the Co-Ag-Cu-Pd compound CoAgCuPd (P3m1) (+1.6% biaxial strain in the (0001) plane) was studied in DFT (PBE), where its DOS within ~0.4 eV of E_F equals 0.793 states/eV per atom, its spin polarisation in the vicinity of the Fermi level equals -59.99 % and its maximum spin magnetic moment on a single atom equals 1.846 μB. BaPbZr2O6 (Pmm2) (+1.5% biaxial strain in the (100) plane) was studied in MACE-MPA-0 (machine-learned potential), where its V/N equals 15.6 A^3/atom. SrGa2As2 (strontium gallium arsenide) (P2_1/c) (-3% biaxial strain in the (001) plane) was studied in DFT (PBEsol) (remark: doubtful: the k-points may have missed a band edge, or a crossing of bands), where its harmonic average of the effective mass of holes over crystal directions equals 0.712 m_e. Within DFT (PBEsol), HfTi3O8 (Pm) (+2% biaxial strain in the (001) plane) is found to have an a of 6.155 angstrom, a cell parameter along the b axis of 3.865 angstrom, a c-axis lattice parameter of 8.901 angstrom, a density of 3.530 g/cm³, an average nearest-neighbor distance of 1.863 angstrom and a min. Hf–1NN distance of 1.935 angstrom. Sr2TiVO6 (strontium titanium vanadium oxide) (P4/mmm) was studied in DFT-LDA (remark: doubtful: it includes the strain energy of another functional's geometry), where its formation energy per atom equals -3.59 eV/atom. Within DFT (PBE), SrMgH4 (strontium magnesium hydride) (Cmc2_1) (at 2 GPa) is found to have an a of 3.931 angstrom, a cell parameter along the b axis of 13.27 angstrom, a c-axis lattice parameter of 5.498 angstrom, a density of 2.687 g/cm³ and an average nearest-neighbor distance of 1.984 angstrom. Measurements on SrMgH4 (Cmc21) find a = 3.966, b = 13.685, c = 5.575 Å (295 K, neutron powder diffraction, on the paper's own axes). Within LDA+U, CuAlCl4 (cuprous aluminum chloride) (Cmmm) (at 6 GPa) is found to have a theoretical direct gap E_g,dir of 2.638 eV. When CuAlCl4 (P-42c) at ambient pressure is measured, the optical gap is 4.3 eV (powder, diffuse reflectance edge). HfZrGe2O8 (I-4) was studied in DFT (PBE) (remark: doubtful), where its harmonic average of the effective mass of holes over crystal directions equals 1.488 m_e. NbP (I41md) (-1% biaxial strain in the (001) plane) was studied in DFT (PBE), where its relative change in the (001) interplanar spacing equals 0.904 %. GeTi3O8 (Pmmm) was studied in PW91, where its electron effective mass m* equals 0.53 m_e. the Ni-Au-In compound NiAuIn (P3m1) was studied in DFT (PBEsol), where its density equals 12.91 g/cm³, its average nearest-neighbor distance equals 2.652 angstrom, its a equals 4.446 angstrom, its c-axis lattice parameter equals 5.567 angstrom and its mean Au-site bond distance (CN = 14) equals 2.946 angstrom. Within BLYP+D3, KAlTe2 (potassium aluminum telluride) (I4/mcm) (+2% biaxial strain in the (001) plane, other dimensions held) is found to have a strain energy of 4.224 meV atom⁻¹ and a direction-averaged in-plane stress σ_ip (positive for tension) of 0.896 GPa. TiSiN2O (Cc) (on the lattice of GeSiN2O) was studied in HSEsol, where its theoretical E_gap equals 4.00 eV. AsB3P2 (I-4m2) (+1% uniaxial strain along [100], other dimensions held) was studied in r2SCAN+D3(BJ), where its electron effective mass m* equals 0.32 m_e. Within DFT (r2SCAN), HfTaGe2 (hafnium tantalum germanide) (P4/mmm) is found to have a formation energy per atom of -0.30 eV/atom. TaNbMoP3 (Amm2) was studied in PET-OMat-S (machine-learned potential), where its incompressibility equals 195 GPa. Within HSE06@PBE, Mg4GeHfO8 (P3m1) is found to have a theoretical direct gap E_g,dir of 5.071 eV. C2SiTi (P3m1) (on the lattice of HfSiC2) was studied in DFT (PBEsol), where its theoretical direct gap E_g,dir equals 1.306 eV. Within DFT-LDA, the Lu-Co-Ga compound LuCoGa5 (P4/mmm) (-1% uniaxial strain along [001]) is found to have a V/N of 15.5 A^3/atom. Within PBE+U, Li2BeCrO4 (C2221) is found to have a maximum spin magnetic moment on a single atom of 2.000 μB. Within r2SCANh, LuScTa2O8 (lutetium scandium tantalum oxide) (P2) (-1.5% biaxial strain in the (001) plane) is found to have a theoretical E_gap of 5.60 eV. Within DFT (PBEsol), Nb2Se5 (niobium selenide) (Pmmn) (remark: without LO-TO splitting) is found to have an ω_max(Γ) of 341 cm^-1. Si8Ge3C3Sn2 (P3m1) (+2% uniaxial strain along [0001], other dimensions held) was studied in DFT (r2SCAN), where its theoretical E_gap equals 0.00 eV. Within EAM (force field), Fe2CoNi (P4/mmm) (+1.5% shear strain between [001] and [100]) (remark: doubtful: it relaxed to a cell whose proportions differ from the given one's by over 8%) is found to have a strain energy of 0.938 meV atom⁻¹ and a shear stress τ of 1.745 GPa. Within DFT (PBEsol), ScZnAlO4 (scandium zinc aluminum oxide) (R3m) (+2% biaxial strain in the (0001) plane, other dimensions held) is found to have a strain energy of 10.20 meV atom⁻¹ and a direction-averaged in-plane stress σ_ip (positive for tension) of 7.632 GPa. Ni9Zn3O16 (nickel zinc oxide) (C2) was studied in PBE+U, where its V/N equals 10.2 A^3/atom. Within DFT (PBEsol), Al3BN6Sc2 (Cm) is found to have a V/N of 10.7 A^3/atom. ordered Ga0.6Al0.4Sb (R3m) (-1.5% uniaxial strain along [1-100]) was studied in DFT (PBEsol) (remark: doubtful: the gap is so narrow that the bands may be inverted), where its electron effective mass m* equals 0.03 m_e. MnPtAs (manganese platinum arsenide) (F-43m) (spins ferromagnetic) was studied in DFT (PBEsol), where its a equals 5.924 angstrom, its density equals 10.38 g/cm³ and its average nearest-neighbor distance equals 2.565 angstrom. Ge11Sn (Cm) was studied in DFT (PBE) (remark: doubtful), where its DOS within ~0.4 eV of E_F equals 0.070 states/eV per atom. scacchite (MnCl2) (R-3m) was studied in LDA+U (remark: not the ground state), where its theoretical E_gap equals 2.94 eV. the Sc-Ag-Al compound Sc2Ag5Al (R-3m) (-3% uniaxial strain along [11-20], other dimensions held) was studied in DFT (PBE), where its DOS within ~0.2 eV of E_F equals 0.592 states/eV per atom, its strain energy equals 8.140 meV atom⁻¹ and its uniaxial tensile stress (negative in compression) equals -4.871 GPa.